Simulation summary

| Compound | Space group | Case | Theory | Remark | Result | measured |
|---|---|---|---|---|---|---|
| manganese vanadium sulfide (MnV₂S₆) | C2/m, No. 12 | - | rVV10 | - | density of states N(E) averaged over approximately EF ± 0.2 eV 0.394 states/eV per atom; spin polarization near the Fermi level -40.71 %; largest on-site spin moment 1.768 Bohr magnetons | - |
| Ca4Au | Pm-3m | - | HISS | without LO-TO splitting | maximum zone-center phonon frequency (no LO-TO splitting) 204 cm^-1 | - |
| CuAl2BiSe2 | I-4m2 | - | r2SCAN | - | softest optical mode frequency at q = 0 (negative if unstable) 49.21 cm^-1; Tr(κL)/3 at 300 K 7.749 W/m·K; κph(300 K) perpendicular to the c axis 9.096 W/m·K; mean phonon thermal conductivity κph at 300 K, excluding phonon-isotope scattering 7.797 W/m·K | - |
| scandium nitride | R3m, No. 160 | - | PBE0+SOC | - | calculated VBM–CBM gap 4.56 eV | ScN (Fm-3m): band gap 0.9 eV |
| NbIrAgAl intermetallic | F4̄3m, No. 216 | - | RPA@PBEsol | doubtful: it includes the strain energy of another functional's geometry | E_f -0.32 eV atom⁻¹ | - |
| CeCuOS | P4/nmm, No. 129 | - | PBEsol | - | mean atomic volume 15.3 Å^3/atom | volume 16.06 Å³/atom (diffraction) |
| barium strontium zinc oxide (BaSr₂Zn₃O₆) | C2, No. 5 | at 3 GPa | PBEsol | - | mean atomic volume 15.0 Å^3/atom | - |
| Hf2SnPtS8 | C2/m | - | r2SCAN | - | mean atomic volume 22.5 Å^3/atom | - |
| Zr₂ZnGa₅ intermetallic | Cmmm, No. 65 | - | r2SCAN | - | bulk modulus B0 107 GPa | - |
| sodium gallium indium fluoride (NaGaIn₂F₆) | R3̄m, No. 166 | - | HSE06 | - | softest optical mode frequency at q = 0 (negative if unstable) 23.26 cm^-1 | - |
| Sn7C | P-43m | +4.5% shear strain between [001] and [110] | LDA | - | calculated VBM–CBM gap 0.00 eV | - |
| PtIn₂ intermetallic | I4/mcm, No. 140 | - | PBEsol | doubtful | density of states N(E) averaged over approximately EF ± 0.2 eV 0.375 states/eV per atom | - |
| ordered SnSe₀.₅S₁.₅ | R3̄m, No. 166 | +2.4% equibiaxial strain in (0001), other strain components zero | r2SCAN | doubtful | relative permittivity εr (electronic contribution, averaged over directions) 6.761; directionally averaged long-wavelength refractive index 2.600 | - |
| TiO | P-62m | - | HSE06 | - | mean atomic volume 10.1 Å^3/atom | TiO (Fm-3m): volume 9.11 Å³/atom (diffraction) |
| tungsten niobium carbide (WNbC) | P3̄m1, No. 164 | - | r2SCAN | - | density of states N(E) averaged over approximately EF ± 0.2 eV 0.374 states/eV per atom; isotropically averaged Drude plasma energy 5.376 eV; unscreened plasma energy in the basal plane 5.319 eV; intraband plasma frequency ωp (E ∥ c) 5.487 eV; product of resistivity and electron mean free path, averaged over directions 11.07 10⁻¹⁶ Ω m²; in-plane ρ0 × λ (⊥ c) 11.01 10⁻¹⁶ Ω m² | - |
| zirconium nickel aluminum antimonide (Zr₂Ni₂AlSb) | I4̄2d, No. 122 | - | HSE06 | - | calculated smallest direct gap 0.752 eV | - |
| strontium calcium silver antimonide (SrCaAgSb) | F4̄3m, No. 216 | - | HSE06 | - | mean atomic volume 29.4 Å^3/atom | - |
| strontium stannate | C2/m, No. 12 | using the CaSnO₃ cell parameters | r2SCAN | - | softest optical mode frequency at q = 0 (negative if unstable) 75.14 cm^-1; relative permittivity εr (electronic contribution, averaged over directions) 3.628; directionally averaged long-wavelength refractive index 1.905 | - |
| ordered Sr₀.₅Ca₀.₅O | P4/mmm, No. 123 | - | PBEsol | - | relative permittivity εr (electronic contribution, averaged over directions) 3.876; directionally averaged long-wavelength refractive index 1.969; optical anisotropy Δn (ne − no) 0.001 | - |
| In2Al3PAs4 | I-4m2 | - | r2SCAN+D3(BJ)-ATM | doubtful: it includes the strain energy of another functional's geometry | E_f -0.51 eV atom⁻¹ | - |
| ordered K₀.₅Na₀.₅MgAs | P4mm, No. 99 | - | r2SCAN | - | mean atomic volume 25.0 Å^3/atom | - |
| NbS₈SnWZr | P1̄, No. 2 | - | r2SCAN | without LO-TO splitting | maximum zone-center phonon frequency (no LO-TO splitting) 357 cm^-1 | - |
| Ti4InGeC2 | P-6m2 | - | OFR2 | - | density of states N(E) averaged over approximately EF ± 0.2 eV 0.413 states/eV per atom | - |
| strontium calcium silver nitride (SrCa₂AgN) | P4/mmm, No. 123 | - | MN12-L | - | calculated VBM–CBM gap 0.00 eV | - |